DFT results

DFT-PBE predicts that defect chalcopyrite ZnIn2Se4 ((001) biaxial strain, ε = -1%) has a theoretical minimum vertical band gap of 0.958 eV. In the lab, unstrained ZnIn2Se4 (thiogallate, I-4) shows a smallest direct gap of 1.82 eV (300 K, optical).
DFT-r2SCAN predicts that trigonal ordered Hg0.5Zn0.5S [#156] (at 2 gigapascals) has a theoretical minimum vertical band gap of 0.687 eV.
HSE06@PBE predicts that trigonal Ga2AlBN4 [#156] (at 6 gigapascals) has a theoretical minimum vertical band gap of 4.618 eV.
PBE+D3(BJ) gives trigonal ordered Cd0.5Mg0.5Te [#156] ((0001) biaxial strain, ε = -1.6%) a theoretical minimum vertical band gap of 1.432 eV.
DFT-HSE06 predicts that tetragonal ordered K0.4Na0.6Br [#139] has a theoretical minimum vertical band gap of 5.327 eV.
DFT (LDA) predicts that trigonal Sn4HfGe3 [#156] (remark: doubtful: the gap is so narrow that the bands may be crossed or inverted) has a theoretical minimum vertical band gap of 0.205 eV.
DFT-PBEsol gives wurtzite GaP (+2.4% strain along the [11-20] axis, no transverse cell relaxation) a theoretical minimum vertical band gap of 1.046 eV. When GaP (P63mc) is measured, the band gap is 2.19 eV (nanostructure, film, 10 K, photoluminescence excitation).
HSEsol gives a 2D sheet of InSbSe3 a theoretical minimum vertical band gap of 1.655 eV.
DFT-HSE06 gives trigonal ordered Sn0.2Si0.8C [#156] (under uniaxial strain of -3% in the [1-100] direction) a theoretical minimum vertical band gap of 3.079 eV.
DFT-r2SCAN gives Cd2TiSnO6 [R3] (+1.6% biaxial strain in the (0001) plane, other dimensions held) a theoretical minimum vertical band gap of 2.738 eV.
HSE06@PBE gives Sr2PbMgNb2O9 [P-3m1] (at 10 GPa) a theoretical minimum vertical band gap of 5.016 eV.
DFT-r2SCAN gives Li8SnO6 [R-3] a theoretical minimum vertical band gap of 4.906 eV.
PBEsol0 gives tetragonal Ta2O5 [#139] a theoretical minimum vertical band gap of 3.779 eV. In the lab, Ta2O5 (Amm2) shows a band gap of 4.0 eV (powder, diffuse reflectance).
GW (G0W0@PBE) gives rhombohedral ordered AlP0.5As0.5 [#160] ((0001)-plane biaxial strain: +2.4%, cell clamped out of plane) a theoretical minimum vertical band gap of 2.572 eV.
HSE06@PBE gives Sn3N4 [I-43d] a theoretical minimum vertical band gap of 0.623 eV. When Sn3N4 (Fd-3m) is measured, the band gap is 1.6 eV (powder, soft X-ray absorption and emission spectroscopy).
AM05 gives cubic Ca2ZrTiO6 [#225] a theoretical minimum vertical band gap of 2.414 eV.
HSE06@PBE predicts that rhombohedral MgGeO3 [#155] (at 8 gigapascals) has a theoretical minimum vertical band gap of 4.904 eV. As measured, MgGeO3 (Pbca) at ambient pressure has an optical gap of 5.68 eV (polycrystal, 295 K, diffuse reflectance).
DFT-PBE predicts that rhombohedral KInS2 [#166] (in the KLuS2 lattice) has a theoretical minimum vertical band gap of 1.917 eV.
PBE0 predicts that rhombohedral Sr3Bi2O8 [#166] has a theoretical minimum vertical band gap of 3.398 eV.
RPBE gives orthorhombic BiSbTe3 [#62] a theoretical minimum vertical band gap of 0.392 eV.
DFT-PBE gives Sn8S2Se3Te3 [Pmm2] (remark: doubtful: the gap is so narrow that the bands may be crossed or inverted) a theoretical minimum vertical band gap of 0.250 eV.
DFT-PBEsol gives monoclinic In2Ga3AlP6 [#8] ((100) biaxial strain, ε = +1.6%) a theoretical minimum vertical band gap of 1.005 eV.
HSEsol predicts that ZrGeO4 [P-421m] has a theoretical minimum vertical band gap of 4.253 eV.
PBE0@PBE predicts that rhombohedral NaLiTa2O6 [#146] has a theoretical minimum vertical band gap of 5.875 eV.
LDA (VWN) predicts that cubic LaAlO3 [#221] (+3% strain along the [111] axis, no transverse cell relaxation) has a theoretical minimum vertical band gap of 3.429 eV. Experiment gives unstrained LaAlO3 (perovskite, R-3c) a band gap of 5.6 eV.
HSE06@PBE gives rhombohedral ordered GaTe0.5Se0.5 [#160] ((0001) biaxial strain, ε = -1%) (remark: doubtful: the step to a band edge, which was taken from another method's bands, may not hold here) a theoretical minimum vertical band gap of 0.906 eV. In the lab, GaTe0.5Se0.5 (alloy, monoclinic, C2/m) shows a band gap of 1.8 eV (nanostructure, photoluminescence).
HSE06@PBE predicts that rhombohedral Mg2SnSiO6 [#146] (+3% strain along the [0001] axis, no transverse cell relaxation) has a theoretical minimum vertical band gap of 5.263 eV.
DFT-PBE gives tetragonal Cs2Sn2Cl3Br3 [#115] (under uniaxial strain of +2.4% in the [100] direction) a theoretical minimum vertical band gap of 0.793 eV. When unstrained CsSnCl1.5Br1.5 (alloy, Pm-3m) is measured, the band gap is 2.26 eV (diffuse reflectance).
DFT-HSE06 predicts that rhombohedral Li2TiWO6 [#146] (+2.4% strain along the [0001] axis, no transverse cell relaxation) has a theoretical minimum vertical band gap of 4.305 eV.
PBE0@PBE gives rhombohedral Na2ZrMoO6 [#146] a theoretical minimum vertical band gap of 4.524 eV.
GW (G0W0@PBE) gives cubic ordered Sn0.125Si0.375Ge0.5 [#215] a theoretical minimum vertical band gap of 0.661 eV.
WC gives fluorite-type BaCl2 a theoretical minimum vertical band gap of 5.622 eV.